We ran r2SCAN + spin-orbit coupling + Boltzmann transport with a constant mean free path on AuCu3-type Sn3Y (r²SCAN geometry) (remark: the same calculation in r2SCAN missed its lab check; the mean Hall coefficient's sign depends on the scattering that is assumed) and found that its initial slope dρ_H/dB of the ordinary Hall resistivity at 295 K (negative if electron-like) is 0.786 ×10⁻¹⁰ m³/C.
When copper atom in place of scandium at the Σ5 [001](210) symmetric tilt grain boundary in L12 Al3Sc (solute coverage of one atom per 1.12 nm²) is calculated with DFT (PBEsol) (remark: not checked against measurements), the change in Griffith work of interfacial separation per solute atom (Rice-Wang, negative if embrittling), solute at the energetically preferred site on either fracture surface is 0.07 eV.
When calcium- and titanium-codoped wurtzite GaN, with 16.7% and 16.7% of cation sites occupied, respectively ((0001) film, equibiaxial strain 0%, one SQS realization, cell contents Ga32Ca8Ti8N48) is calculated with r2SCAN+rVV10, the effective coordination number (ECN) of Ga is 3.9, the average bond distance of Ga to its bonded neighbors is 1.955 angstrom, the effective coordination number (ECN) of Ca is 4.0, the average bond distance of Ca to its bonded neighbors is 2.278 angstrom, the effective coordination number (ECN) of Ti is 3.9 and the average bond distance of Ti to its bonded neighbors is 1.926 angstrom.
When tetrakis(dimethylamido)hafnium adsorbed on a full inhibitor layer of bis(dimethylamino)dimethylsilane (bound by SiMe2(NMe2)2 + 2 H* → SiC4H13N* + C2H7N; 2.0 per nm²) on model native oxide of W: a-WO3, 4.1 OH nm⁻² (in-plane cell area 1.46 nm²) is calculated with transition-state theory on rev-vdW-DF2//r2SCAN+rVV10 (remark: not checked against measurements; one patch of a glass that a learned potential made; other bonds change too; with estimated vibrations), the log10 of the rate constant for non-dissociative desorption in s⁻¹ at 150 °C is 12.6.
We ran DD-PBE0 on (O2)_i in low-density a-InGaZnO4 (ρ = 4.75 g cm⁻³) (adjacent to a void, where the charge 0 state is a triplet O2 molecule with no metal bound to either O, Fermi energy at the conduction band edge, relative to gaseous O2) (remark: a learned potential made the glass; not checked against measurements, and a related check on crystals missed; without dispersion; one site in one model) and found that its defect formation energy, q = 0 is 0.01 eV, its defect formation energy, q = -1 is -0.98 eV and its defect formation energy, q = -2 is -1.71 eV.
When SiH3OC(CH3)(CHC(CH3)(O)) adsorbed at the Ni/Si-terminated (111) face of NiSi is calculated with detailed balance with unit sticking on rev-vdW-DF2 (remark: this method missed its lab check on binding energies; a lower, chelated state may have been missed), the log10 k_des (s⁻¹) at 200 °C is -3.1, the log10 k_des (s⁻¹) at 300 °C is 0.8 and the log10 k_des (s⁻¹) at 400 °C is 3.5.
When SiBr3CH3 adspecies on the Si termination of C54 TiSi2(111) is calculated with rev-vdW-DF2, the zero-point energy change on adsorption (ΔZPE) is 0.02 eV, the net atoms-in-molecules (AIM) charge of the adsorbate is -0.03 e, the work function change upon adsorption at one adsorbate per 1.36 nm² is -0.56 eV and the maximum harmonic vibrational wavenumber of the adsorbate is 3041 cm^-1.
When Sn5Ba [P6/mmm] (r²SCAN geometry) is calculated with r2SCAN + Boltzmann transport with a constant relaxation time (remark: this method missed its lab check on Hall coefficients for a constant mean free path; so anisotropic that a polycrystal's value can lie far from the mean), the 295 K ordinary Hall coeff. (low field, B along a, − for electrons, + for holes) is 1.99 ×10⁻¹⁰ m³/C, the RH (ordinary, B → 0, B ∥ c, T = 295 K, negative if electron-like) is -0.774 ×10⁻¹⁰ m³/C and the ordinary ⟨RH⟩ (295 K, B → 0, orientation average) is 1.07 ×10⁻¹⁰ m³/C.
We ran r2SCAN meta-GGA on Pt2Si3 [P63/mmc] and found that its unit-cell parameter a is 3.909 angstrom and its c is 12.022 angstrom. Experiment gives Pt2Si3 (P63/mmc) a = 3.841, c = 11.924 Å (film, X-ray diffraction).
When the reaction [C4H9S]* + HfCp(NMe2)3 → NMe2* + [C4H9S]Hf(C5H5)(NMe2)2 (HfCp(NMe2)3 = (cyclopentadienyl)tris(dimethylamido)hafnium) at a full inhibitor layer of butanethiol (bound by BuSH → C4H9S* + ½ H2; 6.1 per nm²), less one molecule per cell, on clean (111) surface of copper (in-plane cell area 1.48 nm²) is calculated with rev-vdW-DF2//r2SCAN+rVV10 (remark: not checked against measurements; a surface atom is drawn up, over an unknown barrier; an inhibitor lifts off the surface, over an unknown barrier; from a constrained structure, not a true saddle), the transition-state energy relative to the separated reactants is 2.64 eV and the ΔE‡ (from the adsorbed state) is 3.28 eV.
When the etch step (*O)3SiF + CHF3(g) → (*O)2SiF2 + *OCHF2 (CHF3 breaking the Si-O back bond) on low-cristobalite SiO2(101) surface with 4.9 F per 100 Å² (A_cell = 1.63 nm²) is calculated with HSE06-D3(BJ)//r2SCAN+rVV10, the computed electronic band gap of the thin slab prior to the step, with surface states included is 8.23 eV, the pre-reaction highest occupied energy level of the slab with respect to vacuum is -10.3 eV, the vacuum-aligned LUMO level of the starting slab is -2.07 eV, the computed energy gap Eg of the thin slab with its surface states at the transition state is 3.61 eV and the computed band gap of the thin slab with adsorbed products, including surface states is 8.29 eV.
When a surface Ta vacancy on Si/Ta-terminated Ta2Si(110) (CuAl2 structure) (most stable termination, unreconstructed) is calculated with r2SCAN + transition-state theory with r2SCAN vibrations (remark: this method missed its lab check on pure metals' adatoms; this ideal face wouldn't be stable in equilibrium), the log10 D_defect (cm²/s) at 300 °C, ∥ [001] is -28.9.
We ran optB88-vdW//rev-vdW-DF2 on CHCHCHCC* decomposition to CHCHCH* + C2* on an Si-terminated PtSi(011) slab with axes labelled so that b < a < c (remark: the same calculation in rev-vdW-DF2 missed its lab check; the surface itself rearranges) and found that its forward barrier Ea,fwd, referenced to the adsorbed reactant is 2.03 eV.
We ran ωB97X-D3(BJ) on gaseous Zn(OiPr) (name: isopropoxozinc) and found that its Zn–O distance is 1.828 angstrom.
We ran HSE06//r2SCAN+rVV10 on F-adsorbed GaN(10-10) (θ = 2.0 F/nm², initially adsorbate-free surface) (0.99 nm² slab cell) and found that its vacuum level offset between the modified and unmodified surfaces (modified minus unmodified), referenced to the bulk-like region of the slab is 1.25 eV.
When an Au–F defect pair (Au(Si)–F(i)) in diamond cubic silicon (M_tot = 2 μ_B at q = 0, M_tot = 1 μ_B at q = -1) is calculated with HISS (remark: it has rearranged away from the named sites; the spin is unsure; one vibration describes it poorly; such values missed their lab check), the Huang–Rhys factor on the q = 0 potential energy surface, starting from the q = -1 structure is 25, the effective vibrational energy ħΩ of the charge 0 state along the 0/-1 configuration coordinate is 10 meV, the Huang–Rhys factor on the q = -1 potential energy surface, starting from the q = 0 structure is 22, the effective vibrational energy ħΩ of the charge -1 state along the 0/-1 configuration coordinate is 9 meV, the emission FWHM at 0 K for electron capture in charge state 0 is 0.06 eV and the emission FWHM at 0 K for hole capture in charge state -1 is 0.07 eV.
When the gas-phase dissociative electron attachment e⁻ + Et2S → CH3CH2SCH2CH2 + H⁻ (parent molecule: diethyl sulfide) is calculated with PBE0-D3(BJ)//ωB97X-D3(BJ) (remark: not checked against measurements), the Eth (thermochemical, 0 K) is 3.51 eV.
When the gas-phase reaction In(NHMe)3 → InH(NHMe)2 + HN=CH2 is calculated with transition-state theory on r2SCAN-D4//PBE0-D3(BJ) (remark: not checked against measurements), the decadic logarithm of k∞ in s⁻¹ at a temperature of 200 °C is -3.6, the decadic logarithm of k∞ in s⁻¹ at a temperature of 300 °C is -0.7 and the decadic logarithm of k∞ in s⁻¹ at a temperature of 400 °C is 1.4.
When an ordered monolayer of the aminosilane C8H21NSi (O-H* + R-SiMe2(NMe2) → O-SiMe2R* + HNMe2, R = butyl) on hydroxylated α-Al2O3(0001) slab with 15.3 bridging OH per nm² of surface (areal density 3.41 nm⁻², 2-molecule supercell) is calculated with rev-vdW-DF2 (remark: this kind of calculation missed its lab check; such tilts were far too large), the average inclination of the tails to the substrate normal is 24 degrees.
When loss of one H from SiH3OC(CH3)(CHC(CH3)(O))* to form SiH2OC(CH3)(CHC(CH3)(O))* and H* on platinum (111) is calculated with harmonic transition-state theory on rev-vdW-DF2 (remark: this method missed its lab check on barriers; a lower, chelated state may have been missed; it probably has a faster way to split; the saddle is mainly another motion than the bond's breaking), the log10 of the forward rate constant in s⁻¹ at 200 °C is 12.3, the log10 of the forward rate constant in s⁻¹ at 300 °C is 12.3 and the log10 of the forward rate constant in s⁻¹ at 400 °C is 12.3.
When free-standing hexagonal BN monolayer with one N atom replaced by SH is calculated with dielectric-dependent range-separated hybrid r2SCAN, the stable charge state at midgap Fermi level is 0.00 e, the most positive stable charge state is 1 e and the most negative stable charge state is -1 e.
We ran r2SCAN-D4//PBE0-D3(BJ) on the gas-phase reaction Be(OiPr)2 → Be(OiPr) + OiPr (remark: not checked against measurements) and found that its bond dissociation enthalpy (BDE) at 298 K is 485.0 kJ mol⁻¹.
When molybdenum interstitial in amorphous hydrogenated silicon, 10 at.% hydrogen (charge state 0, averaged over the lowest-energy site in each cell) is calculated with r2SCAN meta-GGA (remark: a learned potential made the glass), the total magnetization is 0.7 Bohr magnetons.
When the reaction AlI2* + CuCl* → AlClI2* + Cu* on Al-terminated θ-CuAl2(001) is calculated with RPBE//rev-vdW-DF2, the activation barrier with respect to the separately adsorbed reactants is 0.27 eV.